Calculated properties

SrNi<sub>2</sub>F<sub>6</sub> (space group C2/m) / BLYP / magnetic moment per atom: 0.4 μB per atom
LaScTl2Se4 (space group P2/m, monoclinic), neutral antisite La on the Tl sublattice (LaTl) (site 1 of 2), supercell of 32 atoms / PBEsol (remark: doubtful) / total magnetization of the cell: 0.479 μB / maximum site-projected spin moment: 0.069 μB
Zr<sub>2</sub>V<sub>3</sub>Pt (space group P6<sub>3</sub>/mmc), (10-10) face, 4.4 Å film / WC / vacuum work function: 2.8 eV
Y6CuBi2 (space group P31m) / HSE06 / DOS within ~0.4 eV of E<sub>F</sub>: 0.589 states/eV per atom / spin polarization near E<sub>F</sub>: 4.94 % / maximum site-projected spin moment: 0.510 μB
Ca<sub>2</sub>Pd<sub>2</sub>Au<sub>3</sub> (space group C2/m), (001) face, 19.2 Å film / HISS / vacuum work function: 4.2 eV
CoPt, (001) film, about 7 Å thick, with Rh for the outermost Pt / LDA (remark: doubtful) / magnetic moment per atom: 1.2 μB per atom
Cd2Be4Se5S (space group P1) / MS0 (remark: doubtful: it includes the strain energy of another functional's geometry) / energy of mixing ΔE<sub>mix</sub> (reference states: CdBe<sub>2</sub>S<sub>3</sub> and CdBe<sub>2</sub>Se<sub>3</sub>, both in space group Cc): 4.761 meV/atom
Ba<sub>2</sub>Cu<sub>2</sub>SSe<sub>2</sub> (space group C2/m), Mg incorporated on the Cu sublattice (MgCu), 1 in 8 / r²SCAN / substitution energy: -0.6 eV
L12 TiPt<sub>3</sub> (space group Pm-3m), Zr incorporated on the Ti sublattice (ZrTi), 1 in 8 / r²SCAN / DOS within ~0.4 eV of E<sub>F</sub>: 0.578 states/eV per atom
Mn<sub>2</sub>FeGe (space group P4/mmm), Ti incorporated on the Mn sublattice (TiMn), 1 in 16 / PBEsol / substitution energy: -0.6 eV
ordered Mg<sub>0.5</sub>Zn<sub>0.5</sub>O (space group Pmmn), (100) face, 4.5 Å film / PBEsol / surface energy σ: 2.1 J m⁻²
Zr<sub>7</sub>C<sub>3</sub>N<sub>4</sub> (space group Cm), F incorporated on the N sublattice (FN) (site 2 of 4), 1 in 12 / HSE06 / DOS within ~0.4 eV of E<sub>F</sub>: 0.207 states/eV per atom
RuPtP (space group F-43m), (110) face, 7.8 Å film / LDA / DOS within ~0.2 eV of E<sub>F</sub>: 0.557 states/eV per atom
barium indate (space group C2/m) / HSE06 / lattice constant a: 11.87 Å / cell length b: 4.312 Å / lattice constant c: 6.372 Å / conventional unit-cell parameter β: 108.3 deg
ZnCd<sub>2</sub>Hg<sub>4</sub>STe<sub>6</sub> (space group Cm) / PBEsol / average volume per atom: 32 Å3/atom
Ba2Pt4InSn (space group P-3m1), (10-10) surface, 8.0 Å film / HSE12 (remark: doubtful: it includes the strain energy of another functional's geometry) / surface energy σ: 1.1 J m⁻²
ordered Mg<sub>0.5</sub>Cd<sub>0.5</sub>Te (space group Cm), Zn incorporated on the Cd sublattice (ZnCd) (site 1 of 2), 1 in 12 / HSEsol / calculated widest band gap in the vicinity of the Fermi level: 2.390 eV / calculated highest occupied to lowest unoccupied eigenvalue gap: 2.390 eV
La<sub>2</sub>Ir<sub>4</sub>AlSn<sub>3</sub> (space group P-4m2), Cd incorporated on the Al sublattice (CdAl), 1 in 4 / PBEsol / DOS within ~0.4 eV of E<sub>F</sub>: 0.604 states/eV per atom
Sn<sub>2</sub>ZnO<sub>3</sub> (space group Pmmn), neutral O vacancy defect (VO) (next to 3 Sn and 1 Zn), 24-atom cell, from the pure elements / HSE06 (remark: doubtful: it includes the strain energy of another functional's geometry) / formation energy E<sub>f</sub>: 3.5 eV
HfV3O8 (space group Pmmm) / r²SCAN / lattice constant a: 3.051 Å / cell length b: 6.409 Å / lattice constant c: 6.455 Å
TiTaAl (space group P6<sub>3</sub>/mmc), (10-10) face, 15.8 Å film / SCAN+rVV10 (remark: doubtful: it includes the strain energy of another functional's geometry) / surface energy σ: 2.7 J m⁻²
Mn<sub>3</sub>Sn (space group P6<sub>3</sub>/mmc), Y incorporated on the Sn sublattice (YSn), 1 in 6 / r²SCAN (remark: doubtful: the cell isn't fully relaxed) / DOS within ~0.4 eV of E<sub>F</sub>: 0.721 states/eV per atom / spin polarization near E<sub>F</sub>: -45.19 % / total magnetization of the cell: 65.32 μB / maximum site-projected spin moment: 3.748 μB
GaAl<sub>6</sub>P<sub>2</sub>As<sub>5</sub> (space group R3m), neutral As vacancy defect (VAs) (site 3 of 5), 42-atom cell, from the pure elements / HSE06 (remark: doubtful: it includes the strain energy of another functional's geometry) / formation energy E<sub>f</sub>: 4.5 eV
Ga<sub>3</sub>N<sub>2</sub>P (space group C2), (100) face, 5.1 Å film / r²SCAN / mean nearest-neighbour distance: 1.976 Å / vertical distance between the film's topmost and bottommost nuclei: 4.269 Å / min. internuclear distance: 1.860 Å
1T-niobium disulfide / r²SCAN+D3(BJ) / lattice constant a: 3.372 Å / lattice constant c: 5.879 Å / D<sub>calc</sub>: 4.504 g/cc / mean nearest-neighbour distance: 2.473 Å / average distance d<sub>avg</sub> from Nb to the 6 nearest atoms: 2.473 Å [observed: NbS2 (P-3m1): a = 3.42, c = 5.938 Å (film, 293 K, synchrotron powder XRD); NbS2 (phase not stated): density = 4.4 g/cm³]
U<sub>4</sub>CoPt<sub>3</sub>Sn<sub>2</sub> (space group Amm2) / rVV10 (remark: doubtful: the cell and its end members may not have kept one structure) / energy of mixing ΔE<sub>mix</sub> (reference states: U<sub>2</sub>Co<sub>2</sub>Sn and U<sub>2</sub>Pt<sub>2</sub>Sn, both in space group P4/mbm): 9.082 meV/atom
Sn<sub>2</sub>PtSe<sub>6</sub> (space group C2/m), free-standing 2D crystal, 2 layers / optPBE-vdW / electron affinity (EA): 5.0 eV
BaAuIn3 (space group I4mm), (100) surface, 7.1 Å film / r²SCAN / vacuum work function: 3.6 eV
Pt<sub>3</sub>Ag (space group I4/mmm) / HLE17 / DOS within ~0.4 eV of E<sub>F</sub>: 1.042 states/eV per atom
NbV<sub>3</sub>O<sub>8</sub> (space group Cm), Fe incorporated on the vanadium sublattice (Fe<sub>V</sub>) (site 2 of 3), 16.7% Fe / PBEsol / DOS within ~0.4 eV of E<sub>F</sub>: 0.475 states/eV per atom / spin polarization near E<sub>F</sub>: 25.82 % / total magnetization of the cell: 8.817 μB / maximum site-projected spin moment: 3.263 μB
SrCu<sub>3</sub> (space group P6<sub>3</sub>/mmc), (11-20) face, 10.4 Å film / PBEsol / vacuum work function: 3.4 eV
SrPdGa<sub>2</sub> (space group R-3m) / LDA (remark: doubtful: it includes the strain energy of another functional's geometry) / formation energy from the elements: -0.6 eV/atom